First-principles data

(110)-oriented cubic FeCo2Ga surface (Fm-3m, No. 225), 8.0 Å slab / r²SCAN / calculated band-gap energy: 0.00 eV [lab value: bulk FeCo2Ga (Fm-3m): band gap 0 eV (metallic, no gap)]